Calculated properties

BaAu (Pnma, no. 62) by DFT (r2SCAN) → unit-cell edge length a 8.355 Å, cell parameter along the b axis 4.992 Å, cell length c 6.410 Å, ρ 8.304 g/cm^3, mean NN distance 3.263 Å, shortest Ba nearest-neighbour distance 3.399 Å [lab value: a = 8.331, b = 4.931, c = 6.393 Å (diffraction, on the paper's own axes)]
Zr4TaC3N2 (R-3m, no. 166) by vdW-DF-C09 → electronic density of states near the Fermi level (within about 0.2 eV) 0.232 states/eV per atom
C14H8Fe2N6O4S4 (P-1, no. 2), at 8 GPa by LDA+U → net spin moment 0.05 μB/atom
Sc2FeCo3 (R-3m, no. 166) by PBEsol+DMFT → calculated band gap Eg 0.00 eV
Ga5N3PAs (R3m) by DFT (PBEsol) → enthalpy of formation -0.23 eV/atom
ordered Sn0.5Si0.125Ge0.375 (R3m, no. 160) by MS1 → electronic density of states near the Fermi level (within about 0.2 eV) 0.103 states/eV per atom
RhPt5 (Cmmm, no. 65), on the lattice of RhRu5 by DFT (r2SCAN) → compression modulus 457 GPa
Co6Pd2FeNi (Amm2, no. 38) by PET-OMat-S (machine-learned potential) → enthalpy of formation 0.04 eV/atom